Simulation summary

Q: What does rSCAN give for rhombohedral LaPd2Sn (space group R-3m, #166)?
A: The ΔH_f is -0.86 eV/atom.

Q: What does r2SCAN+D3(BJ)-ATM give for BaSrLa4Mg2O10 (space group I422) (remark: without LO-TO splitting)?
A: The highest optical phonon frequency at Γ is 644 1/cm.

Q: What does DFT-LDA give for As2OS2 (space group Cmc21) (remark: doubtful: it includes the strain energy of another functional's geometry)?
A: The ΔH_f is -0.47 eV/atom.

Task: estimate the AM05 result for α-AgAlO2.
Answer: calculated bandgap 1.41 eV
In the lab, it shows an optical gap of 3.6 eV (powder, diffuse reflectance).

Task: estimate the rVV10 result for monoclinic Hf3Te2SH3Br3 (space group Cm, #8).
Answer: Hill-averaged shear modulus G_H 21.31 GPa, Young's modulus (Voigt–Reuss–Hill average) 53.99 GPa, highest Gamma-point phonon wavenumber of the calculated cell 1138 1/cm, HfSHBr–HfTeHBr mixing energy (R3m endmembers as reference) 1.039 meV/atom and Poisson's ratio (Voigt–Reuss–Hill average) 0.267

Task: estimate the GGA-PBEsol result for Nb2Rh (space group I4/mcm).
Answer: average volume per atom 16.7 A^3/atom

Q: What does GGA-PBEsol give for rhombohedral RbTlGe2Cl6 (space group R3, #146)?
A: The bulk modulus B is 9 GPa.

Task: estimate the GFN1-xTB (tight binding) result for h-BN (space group P63/mmc, #194).
Answer: calculated direct band gap 4.031 eV
In experiments on BN (hexagonal (h-BN), P63/mmc), the smallest direct gap is 6.45 eV (film, doped, 300 K, photocurrent excitation spectroscopy).